DFT results

Formula	Space group	Case	measured	Method	Cell volume per atom [Å³/atom]
Ga7NP6	I-4m2	-	-	GFN1-xTB (tight binding)	21.1
CuAl2-type NiTa2	-	-	volume 15.55 Å³/atom (diffraction)	HSE06	15.4
kesterite Cu2NiS4Sn	-	-	-	MACE-MPA-0 (machine-learned potential)	19.3
AgCl5Fr2	P4/mmm, #123	-	-	PBEsol	33.5
Ti4MoCu3	P4mm	-	-	HSE06	14.7
HfN2STi	I4mm, #107	-0.5% biaxial strain in the (001) plane	-	AM05	18.0
Au2Cu	P4/nmm, #129	-	-	EAM (force field)	15.4
wolframite-type InO4V	P2/c, #13	at 3 GPa	InO4V (Cmcm) at ambient pressure: volume 13.53 Å³/atom (diffraction)	r²SCAN	10.8
Cd5O6Zn	P-4m2, #115	-	-	mBEEF	19.4
kesterite Cu2GeTe4Zn	-	+1% biaxial strain in the (110) plane	-	LDA	26.6
InRb2S4Sc	P-3m1, #164	-	-	optB86b-vdW	24.5
Be2Zn3SSe4	R3m	-	-	r²SCAN+rVV10	19.7
Al3AsSb2	P3m1	-	-	optB86b-vdW	27.6
B1 CaTe	-	-	volume 31.93 Å³/atom (diffraction)	PET-OMat-S (machine-learned potential)	32.8
GeNiTi	P4/nmm, #129	-	-	PET-OMat-S (machine-learned potential)	14.2
O2S3Sb2Sr2	C2/m, #12	-	-	MACE-MPA-0 (machine-learned potential)	22.6